crystal & space group & method & remark & result & observed \\
\hline
NaAs$_4$O$_6$Cl & C2/m & HSE & - & calculated smallest direct gap 4.76 eV & - \\
Rb$_3$Ca$_2$Cl$_7$ & I4/mmm & HSE & - & calculated smallest direct gap 6.51 eV & - \\
DySI & Pmmn & HSE & 4f levels left out & calculated smallest direct gap 3.55 eV & - \\
TlGa(SO4)2 & P321 & HSE & - & calculated smallest direct gap 6.59 eV & - \\
tetragonal CsPb$_2$Br$_5$ & I4/mcm & HSE06+D3 & - & calculated smallest direct gap 4.09 eV; crystal density 6.02 g/cm^3; signed distance to the hull of all other phases (positive above) -12 meV/atom & - \\
cubic perovskite NaMgH$_3$ & - & HSE & - & calculated smallest direct gap 6.17 eV & - \\
BaSrNI & R-3m & HSE & - & calculated smallest direct gap 1.96 eV & - \\
wurtz-stannite Ag$_2$CdGeS$_4$ & - & HSE & - & calculated smallest direct gap 1.76 eV & Ag2CdGeS4 (Pna21): band gap = 2.32 eV (UV/vis/NIR diffuse reflectance) \\
TiSnO$_4$ & Cmmm & HSE & - & calculated smallest direct gap 3.47 eV; crystal density 5.72 g/cm^3; signed distance to the hull of all other phases (positive above) 33 meV/atom & - \\
Na$_2$CaOsH$_6$ & R$\bar{3}$ & HSE & - & calculated smallest direct gap 3.95 eV & - \\
NaPb$_2$SbS$_4$ & Fmm2 & HSE & - & calculated smallest direct gap 1.14 eV & - \\
Sr$_2$Mn$_2$OSe$_2$F$_2$ & I4/mmm & HSE & - & calculated smallest direct gap 3.11 eV & - \\
Tl$_4$TiS$_4$ & P2$_1$/c & HSE & - & calculated smallest direct gap 2.98 eV & - \\
Ba$_3$Pb$_5$S$_8$ & Pmm2 & r2SCAN+rVV10 & - & calculated smallest direct gap 1.82 eV & - \\
CdAu$_2$Se$_4$ & P$\bar{4}$ & HSE & - & calculated smallest direct gap 1.74 eV & - \\
In$_2$Al$_2$AsP$_3$ & Pc & HSE & - & calculated smallest direct gap 2.32 eV & - \\
monoclinic Li1 P2 Sb1 Se6 & Pc, no. 7 & r2SCANh & - & calculated smallest direct gap 1.99 eV; crystal density 4.37 g/cm^3 & - \\
InSn2Cl5 & P21/c & HSE & - & calculated smallest direct gap 3.27 eV; calculated E$_g$ (with SOC) 3.22 eV & - \\
HgNb$_2$O$_6$ & C2/m & HSE & - & calculated smallest direct gap 4.17 eV & - \\
NaAsF$_6$ & P312 & r²SCAN & - & calculated smallest direct gap 6.69 eV & - \\
Li2Ni2TiO5 & C2/m & r2SCAN+U & - & calculated smallest direct gap 2.80 eV & - \\
Cs2PdSe2 & Immm & r2SCAN+rVV10 & - & calculated smallest direct gap 1.53 eV & - \\
MgPo & P6$_3$mc & HSE & - & calculated smallest direct gap 1.83 eV; crystal density 5.25 g/cm^3; signed distance to the hull of all other phases (positive above) -378 meV/atom & MgPo (NiAs type, P63/mmc): density = 6.7 g/cm³ (calculated from lattice parameters) \\
SmBi(PO4)2 & P21 & HSE & 4f levels left out & calculated smallest direct gap 6.17 eV & - \\
LiNbO3-type MgSnO$_3$ & - & HSE & - & calculated smallest direct gap 4.26 eV & - \\
KAgCl$_2$ & Pmn2$_1$ & r2SCAN+rVV10 & - & calculated smallest direct gap 2.97 eV & - \\
Pb3(CN2)S2 & Cmc21 & HSE & - & calculated smallest direct gap 2.17 eV & - \\
LiSmSiO$_4$ & I$\bar{4}$ & r²SCAN & 4f levels left out & calculated smallest direct gap 5.55 eV & - \\
Ca$_5$Ti$_2$As$_6$ & Pbam & HSE & - & calculated smallest direct gap 1.41 eV & - \\
NbO$_2$I & P2$_1$/m & HSE06+D3 & - & calculated smallest direct gap 2.03 eV; crystal density 5.64 g/cm^3; signed distance to the hull of all other phases (positive above) -32 meV/atom & - \\
Be$_2$GeO$_4$ & R$\bar{3}$ & HSE & - & calculated smallest direct gap 6.25 eV & - \\
CdSiO$_3$ & R$\bar{3}$ & HSE & - & calculated smallest direct gap 4.31 eV & CdSiO3 (P21/c): band gap = 5.1 eV (powder, 10 K, synchrotron UV-VUV luminescence excitation edge) \\